Within vdW-DF-cx, Tl$_{3}$O$_{2}$H$_{2}$Cl (C2/m, no. 12) is found to have a calculated band gap E$_{g}$ of 1.2 eV. Ti$_{5}$Te$_{2}$ (I4/mmm, no. 139) was studied in r²SCAN+D4 (remark: the magnetic order is undecided), where its max. atomic moment equals 0.06 μ_B, its saturation magnetisation μ_0M_s equals 0.01 T, its abs(P(E$_{F}$)) equals 7 % and its energy advantage of parallel spin alignment over the best alternative arrangement equals 0.4 meV per magnetic atom. orthorhombic CeSrO$_{3}$ was studied in DD-r²SCANH with spin-orbit coupling, where its calculated band gap E$_{g}$ equals 4.6 eV. Na7Pd2As (C2/m) was studied in r²SCAN, where its total solar absorptance of a smooth, flat surface equals 37 %, its plasmonic quality factor −ε$_{1}$/ε$_{2}$ at 633 nm equals 0.80, its reflectance R at λ = 633 nm equals 63 %, its visible light transmission (VLT) at 10 nm film thickness equals 51 %, its reflectance difference between polarizations at 633 nm equals 7 points and its intermediate-to-maximum principal plasma frequency ratio equals 0.98. AgLi$_{5}$As$_{2}$ (P$\bar{6}$m2, no. 187) was studied in HSE06, where its magnetic moment per atom equals 0.0 μ_B/atom. In experiments on TiCdO3 (Pnma), the band gap is 2.8 eV (powder, diffuse reflectance). TiCdO$_{3}$ (Pnma, no. 62) was studied in r²SCAN+U, where its calculated band gap E$_{g}$ equals 2.8 eV. Experimentally, ThO2 (Fm-3m) has a formation enthalpy of -1230.5 kJ/mol (single crystal, 298 K). Within r²SCAN, fluorite ThO$_{2}$ is found to have an E$_{form}$ of -4.2 eV/atom. Within r²SCAN, GaPt$_{2}$ (Fm$\bar{3}$m, no. 225) is found to have a magnetic moment per atom of 0.0 μ_B/atom. Within r²SCAN, Ca3Lu2Sn3O12 (Ia-3d) is found to have a volumetric mass density of 5.91 g cm⁻³ and an atomization energy per atom of 5.68 eV/atom. Experimentally, Pb2OF2 (P42/nmc) has a density of 8.16 g/cm³ (single crystal, measured density). Within r²SCAN+rVV10, Pb2OF2 (C2/c) is found to have a volumetric mass density of 8.65 g cm⁻³ and an atomization energy per atom of 4.19 eV/atom. Bi$_{3}$CsS$_{5}$ (Pnma, no. 62) was studied in r²SCAN, of the electrons alone, at long wavelengths, where its refractive index anisotropy (Δn) equals 0.457 and its refractive index equals 2.924. BiLiSe$_{2}$ (Fdd2, no. 43) was studied in r²SCAN+rVV10, where its volumetric mass density equals 6.43 g cm⁻³, its energy relative to competing phases equals 27 meV per atom and its atomization energy per atom equals 3.19 eV/atom. ZnMoTi$_{2}$C$_{2}$ (P$\bar{3}$m1, no. 164) was studied in r²SCAN, where its E$_{form}$ equals -0.6 eV/atom. Na3AsS4 (Pmn21) was studied in r²SCAN (remark: without LO-TO splitting), where its highest Γ-point phonon frequency equals 421 cm-1. SnCdS$_{3}$ (R$\bar{3}$, no. 148) was studied in HSE06, where its calculated direct gap E$_{g}$^dir equals 1.65 eV. LaCBr (C2/m) was studied in r²SCAN, where its E$_{form}$ equals -1.3 eV/atom. ScHfTi2N4 (R3m) was studied in r²SCAN, where its E$_{form}$ equals -2.0 eV/atom. Pa$_{5}$Sb$_{4}$ (P6$_{3}$/mcm, no. 193) was studied in r²SCAN+rVV10 (remark: the magnetic order is undecided), where its max. atomic moment equals 0.31 μ_B, its saturation magnetisation μ_0M_s equals 0.00 T, its abs(P(E$_{F}$)) equals 0.0 % and its energy advantage of parallel spin alignment over the best alternative arrangement equals 0.0 meV per magnetic atom. Within HSE06, RhBiSe (P2$_{1}$3, no. 198) is found to have a calculated band gap E$_{g}$ of 0.7 eV. MoSBr (F$\bar{4}$3m, no. 216) was studied in r²SCAN, where its energy relative to competing phases equals -24 meV per atom. KLaS2 (R-3m) (temperature: 300) was studied in Boltzmann equation in PET-MAD, on a structure that the potential relaxed and DFT didn't, where its orientationally averaged κ$_{ph}$ at T = 300 K from the BTE with MLIP force constants equals 3.57 W/m-K, its largest principal value of the lattice thermal conductivity tensor at 300 K (machine learning interatomic potential, phonon BTE) equals 4.26 W/m-K, its lattice contribution to the thermal conductivity at 300 K, minimized over direction (Boltzmann equation, ML interatomic potential) equals 2.20 W/m-K, its ratio of maximum to minimum directional lattice thermal conductivity at 300 K from the Boltzmann transport equation with a machine learning interatomic potential equals 1.94, its average lattice thermal conductivity without isotope scattering at 300 K from the Boltzmann transport equation with a machine-learned interatomic potential equals 3.59 W/m-K and its mean relative phonon linewidth at 300 K (BTE, machine-learning potential) equals 1.9 %. Within rev-vdW-DF2, BiKTe$_{2}$ (R$\bar{3}$m, no. 166) is found to have an average volume per atom of 37 Å³/atom. Within r²SCAN, InPd$_{2}$Y (P6$_{3}$/mmc, no. 194) is found to have a compression modulus of 99 GPa. stannite SnMgCu$_{2}$Se$_{4}$ was studied in r²SCAN with spin-orbit coupling, where its signed inversion gap at the r2SCAN level (positive if normal, negative if inverted) equals 0.24 eV.